{"compound": "Pb6SnSe7", "space_group": "I4/mmm", "method": "DFT-PBE", "lattice constant a [angstrom]": 4.382, "c-axis length [angstrom]": 43.38, "ρ [g/cm3]": 7.634, "⟨dNN⟩ [angstrom]": 3.080, "shortest Se nearest-neighbour distance [angstrom]": 3.036, "longest center-to-vertex distance in the Se coordination polyhedron [angstrom]": 3.142}
{"compound": "gray selenium (Se)", "system": "under biaxial strain of +0.8% in the (0001) plane", "method": "PBE+D3(BJ)", "lattice constant a [angstrom]": 4.092, "c-axis length [angstrom]": 5.114, "ρ [g/cm3]": 5.306, "⟨dNN⟩ [angstrom]": 2.441, "shortest Se nearest-neighbour distance [angstrom]": 2.441, "longest center-to-vertex distance in the Se coordination polyhedron [angstrom]": 2.441, "experiment": "unstrained Se (P3121): a = 4.35, c = 4.95 Å (286 K); unstrained Se (grey, P3121): density 4810 kg/m³"}
{"compound": "SiGe5N8", "space_group": "No. 9", "system": "under biaxial strain of -1.6% in the (001) plane", "method": "DFT-PBEsol", "lattice constant a [angstrom]": 8.032, "b-axis lattice constant [angstrom]": 13.84, "c-axis length [angstrom]": 5.962, "ρ [g/cm3]": 5.044, "⟨dNN⟩ [angstrom]": 1.789, "shortest Si nearest-neighbour distance [angstrom]": 1.720}
{"compound": "Mo2N", "space_group": "No. 166", "system": "under uniaxial strain of +1.5% in the [0001] direction", "method": "DFT-PBEsol", "lattice constant a [angstrom]": 2.858, "c-axis length [angstrom]": 14.99, "ρ [g/cm3]": 9.673, "⟨dNN⟩ [angstrom]": 2.132, "shortest Mo nearest-neighbour distance [angstrom]": 2.132, "longest center-to-vertex distance in the Mo coordination polyhedron [angstrom]": 2.132, "experiment": "unstrained Mo2N (cubic, Fm-3m): density 9.46 g/cm³ (298 K)"}
{"compound": "CsKH6SnO6", "space_group": "No. 146", "system": "under biaxial strain of +3% in the (0001) plane", "method": "DFT-r2SCAN", "lattice constant a [angstrom]": 7.145, "c-axis length [angstrom]": 11.99, "ρ [g/cm3]": 3.689, "⟨dNN⟩ [angstrom]": 1.302, "shortest O nearest-neighbour distance [angstrom]": 0.979, "longest center-to-vertex distance in the O coordination polyhedron [angstrom]": 0.981}
{"compound": "ZrAgTeSe", "space_group": "R3m", "system": "at 4 GPa", "method": "DFT-PBEsol", "lattice constant a [angstrom]": 3.700, "c-axis length [angstrom]": 21.97, "ρ [g/cm3]": 7.760, "⟨dNN⟩ [angstrom]": 2.761, "shortest Te nearest-neighbour distance [angstrom]": 2.875, "longest center-to-vertex distance in the Te coordination polyhedron [angstrom]": 2.915}
{"compound": "WNbAl10", "space_group": "No. 149", "system": "under uniaxial strain of -1% in the [0001] direction", "method": "DFT-PBEsol", "lattice constant a [angstrom]": 4.931, "c-axis length [angstrom]": 8.843, "ρ [g/cm3]": 4.873, "⟨dNN⟩ [angstrom]": 2.742, "shortest W nearest-neighbour distance [angstrom]": 2.730, "longest center-to-vertex distance in the W coordination polyhedron [angstrom]": 2.847}
{"compound": "CdS", "space_group": "No. 186", "system": "starting from the P63mc structure", "method": "DFT-r2SCAN", "lattice constant a [angstrom]": 4.164, "c-axis length [angstrom]": 13.57, "ρ [g/cm3]": 4.711, "⟨dNN⟩ [angstrom]": 2.547, "closest interatomic contact involving cadmium [angstrom]": 2.546, "experiment": "CdS (greenockite, hexagonal, P63mc): density 4.82 g/cm³"}
{"compound": "CrN", "space_group": "No. 139", "system": "at p = 5 GPa", "method": "DFT-PBEsol", "lattice constant a [angstrom]": 2.867, "c-axis length [angstrom]": 4.035, "ρ [g/cm3]": 6.609, "⟨dNN⟩ [angstrom]": 2.018, "shortest N nearest-neighbour distance [angstrom]": 2.018, "longest center-to-vertex distance in the N coordination polyhedron [angstrom]": 2.027, "experiment": "CrN (fcc, Fm-3m) at ambient pressure: density 6.14 g/cm³"}
{"compound": "As3Sb", "space_group": "No. 6", "system": "at p = 0.5 GPa", "method": "DFT-PBEsol", "lattice constant a [angstrom]": 4.133, "b-axis lattice constant [angstrom]": 3.913, "c-axis length [angstrom]": 5.716, "ρ [g/cm3]": 6.243, "⟨dNN⟩ [angstrom]": 2.575, "shortest As nearest-neighbour distance [angstrom]": 2.515}
{"compound": "Nb3AsP2", "space_group": "Imm2", "system": "-2% uniaxial strain along [100]", "method": "DFT-PBE", "lattice constant a [angstrom]": 3.318, "b-axis lattice constant [angstrom]": 3.407, "c-axis length [angstrom]": 34.93, "ρ [g/cm3]": 6.992, "⟨dNN⟩ [angstrom]": 2.556, "shortest Nb nearest-neighbour distance [angstrom]": 2.537}
{"compound": "LaAlSi", "space_group": "No. 109", "system": "under biaxial strain of -1% in the (001) plane", "method": "DFT-PBE", "lattice constant a [angstrom]": 4.281, "c-axis length [angstrom]": 14.78, "ρ [g/cm3]": 4.758, "⟨dNN⟩ [angstrom]": 2.721, "shortest Al nearest-neighbour distance [angstrom]": 2.452, "longest center-to-vertex distance in the Al coordination polyhedron [angstrom]": 2.475, "experiment": "unstrained LaAlSi (body-centered tetragonal, LaPtGe-type, I41md): a = 4.308, c = 14.662 Å (powder x-ray diffraction)"}
{"compound": "NaSr2Fe3O6", "space_group": "Fmmm", "method": "PBE+U", "lattice constant a [angstrom]": 8.705, "b-axis lattice constant [angstrom]": 11.30, "c-axis length [angstrom]": 14.07}
{"compound": "Cu2Ag5In3", "space_group": "No. 6", "system": "under biaxial strain of +1.5% in the (001) plane", "method": "DFT-PBE", "lattice constant a [angstrom]": 6.751, "b-axis lattice constant [angstrom]": 3.179, "c-axis length [angstrom]": 9.256, "ρ [g/cm3]": 8.622, "⟨dNN⟩ [angstrom]": 2.753, "shortest Ag nearest-neighbour distance [angstrom]": 2.687}
{"compound": "Cu5CoSn2", "space_group": "No. 25", "system": "at p = 5 GPa", "method": "DFT-PBE", "lattice constant a [angstrom]": 4.275, "b-axis lattice constant [angstrom]": 5.323, "c-axis length [angstrom]": 4.803, "ρ [g/cm3]": 9.329, "⟨dNN⟩ [angstrom]": 2.585, "shortest Cu nearest-neighbour distance [angstrom]": 2.558}
{"compound": "NaMn2BiO4", "space_group": "P4/nmm", "method": "PBE+U", "lattice constant a [angstrom]": 7.728, "c-axis length [angstrom]": 4.390}